When Ga$_4$Ca$_3$ in Immm, No. 71 is calculated with r2SCAN, harmonic, the minimum optical phonon frequency at q = 0 (r2SCAN, imaginary given as negative) is 61 cm-1, the r2SCAN wavenumber of the highest optical mode at Γ excluding the non-analytical term is 222 cm-1, the lowest cell-doubling phonon frequency (r2SCAN, negative if imaginary) is 42 cm-1, the r2SCAN most negative phonon frequency (0 if no imaginary modes) is 0 cm-1, the highest frequency in the r²SCAN phonon dispersion is 242 cm-1 and the mean vibrational frequency from the r²SCAN functional is 137 cm-1.
When HgAg$_{16}$Sr$_2$ in R3m, No. 160 is calculated with DFT (r2SCAN), the rigidity modulus is 24 GPa and the tensile modulus is 64 GPa.
When a (10$\bar{1}$4) slab of WTiC$_2$ in R$\bar{3}$m, No. 166 is calculated with DFT (r2SCAN), the work function Φ is 3.8 eV.
We ran r2SCAN+rVV10 on SrCaLaBiO6 in Pc and found that its calculated bandgap energy is 3.0 eV.
When BeCd$_4$Te$_5$ in I$\bar{4}$, No. 82 (carriers: electrons) is calculated with a model fitted to full electron-phonon transport (PBEsol, on bands fitted to HSE06's, with spin-orbit coupling), the optimized power factor S²σ for electron doping (directional mean, model calibrated on full matrix elements) is 8.5 μW/(cm K²).
We ran DFT (r2SCAN) on the (001) surface of Hf6CN2 in P-31m and found that its work function Φ is 4.7 eV.
When RbTmW2O8 in C2/c is calculated with hybrid DFT (HSE06) (remark: 4f levels left out), the calculated bandgap energy is 5.1 eV.
We ran DFT (r2SCAN) on V$_9$Ta$_4$ in R$\bar{3}$m, No. 166 (remark: the magnetic order is undecided) and found that its maximum local moment m$_{max}$ is 0.71 μB, its saturation magnetic polarisation J$_s$ is 0.06 T, its absolute DOS spin polarization at E$_F$ is 17 % and its E(lowest non-FM order) − E(FM) is 3 meV per magnetic atom.
When CuRb$_3$Se$_2$ in R$\bar{3}$c, No. 167 is calculated with r2SCAN+rVV10, the rigidity modulus is 6 GPa and the tensile modulus is 16 GPa.
We ran DFT (r2SCAN) on a (112) slab of PtTm$_4$Ge$_3$ in Pmm2, No. 25 and found that its specific surface energy is 1.2 J/m^2.
When CoAsS in P213 is calculated with DFT (r2SCAN), the cell volume per atom is 14 Å³/atom. As measured, CoAsS (Pca21) has a volume of 14.49 Å³/atom (diffraction).
When a (111) slab of WNbB in Cmcm, No. 63 is calculated with DFT (r2SCAN), the r²SCAN adsorption energy E$_{ads}$ of molecularly adsorbed H$_2$O is -0.93 eV.
When a (101) slab of In$_2$Ag$_5$ in Cccm, No. 66 is calculated with DFT (r2SCAN), the work function Φ is 4.4 eV.
We ran the study of doping limits (r2SCAN+rVV10, against HSE06's band edges) on SnCd$_2$SiP$_4$ in I$\bar{4}$, No. 82 and found that its E$_F$ − E$_V$ at the p-type doping limit is 0.30 eV and its n-type pinning energy below the CBM is 0.34 eV.
When the (11-20) surface of CdGaSbS in R3m is calculated with r2SCAN+rVV10, the electron affinity at the semilocal level is 4.35 eV and the IE (semilocal DFT) is 4.87 eV.
We ran DFT (r2SCAN) on BaAg6F12 in R-3m and found that its ΔH$_f$ is -1.7 eV atom⁻¹.